At the MS-B86bl level, Sr$_2$Pd$_4$As$_3$Pb [No. 115] (-2.25% (110) biaxial strain) shows an atomic volume of 20.8 A^3/atom.
At the HSE level, W$_5$RuNi$_2$ [No. 115] shows an atomic volume of 14.2 A^3/atom.
According to r²SCAN, Fe$_3$N$_2$ [No. 167] has an atomic volume of 8.5 A^3/atom.
According to HSE, BaPbTe$_2$ [No. 123] has an atomic volume of 39.3 A^3/atom.
At the revTPSS level, ordered Sc$_{0.25}$Al$_{0.5}$Ga$_{0.25}$N [No. 65] shows an atomic volume of 9.5 A^3/atom.
According to r²SCAN+D3(BJ), SbSeBr [No. 186] has an atomic volume of 29.9 A^3/atom.
At the r²SCAN level, Hf$_2$Ge [No. 140] shows an atomic volume of 19.2 A^3/atom.
At the r²SCAN+SOC level, Hf$_2$WC$_2$N [No. 44] shows an atomic volume of 11.5 A^3/atom.
At the SevenNet-l3i5 (machine-learned potential) level, Y$_2$CN$_2$O$_2$ [No. 164] shows an atomic volume of 14.3 A^3/atom.
According to PET-OMat-S (machine-learned potential), TiW$_2$NiSi$_4$ [No. 6] (uniaxial strain ε = +1.2% along [010]) (remark: doubtful: it relaxed to a cell whose proportions differ from the given one's by over 8%) has an atomic volume of 13.9 A^3/atom.
According to r²SCAN, CaCu2O3 [Pmmn] (-1.5% uniaxial strain along [100]) has an atomic volume of 12.1 A^3/atom.
At the HSE level, AlB2-type CrB2 [P6/mmm] (+2% biaxial strain in the (0001) plane) (remark: doubtful) shows an atomic volume of 8.2 A^3/atom. Measurements on unstrained CrB2 (P6/mmm) find a volume of 7.82 Å³/atom (diffraction).
According to GGA-PBEsol, La$_4$IrRh$_3$Au$_2$ [No. 8] (uniaxial strain ε = +1.5% along [100]) has an atomic volume of 22.4 A^3/atom.
At the GGA-PBEsol level, Ti6CuGa2 [P-62m] shows an atomic volume of 15.7 A^3/atom.
According to PET-OMat-S (machine-learned potential), half-Heusler ErNiBi has an atomic volume of 22.3 A^3/atom.
According to rev-vdW-DF2, SnZnSSe [No. 156] (+3% (0001) biaxial strain) has an atomic volume of 26.9 A^3/atom.
At the r²SCAN level, TaCo$_4$Al$_5$ [No. 123] shows an atomic volume of 12.3 A^3/atom.
At the rVV10 level, C$_{20}$H$_{16}$Br$_2$ [No. 2] (-1.5% (001) biaxial strain) shows an atomic volume of 10.0 A^3/atom. Measurements on unstrained C20H16Br2 (P-1) find a volume of 10.60 Å³/atom (133 K, diffraction).
At the HSE level, PbCd$_2$ZnSe$_4$ [No. 8] shows an atomic volume of 29.2 A^3/atom.
At the SOGGA level, Sc$_2$SbBi [No. 166] shows an atomic volume of 25.1 A^3/atom.
At the r²SCAN level, LaIn$_2$ [No. 191] shows an atomic volume of 28.3 A^3/atom.
At the GGA-PBEsol level, CrPt$_2$In [No. 123] (-1.2% (001) biaxial strain) shows an atomic volume of 15.7 A^3/atom.
According to Stillinger-Weber (force field), Cd3Zn2Se2Te3 [Imm2] has an atomic volume of 29.1 A^3/atom.
According to TM, K$_3$Rb$_2$AuO$_2$Te [No. 115] has an atomic volume of 31.1 A^3/atom.